formula; symmetry; lab value; functional; result
GaI₂; C2/m; GaI2 (R3c): volume 39.97 Å³/atom (diffraction); vdW-DF-cx; cell volume per atom 40 Å^3/atom
cubic perovskite SrGeO₃; -; band gap 2.7 eV (cubic perovskite); rev-vdW-DF2; calculated band gap Eg 0.0 eV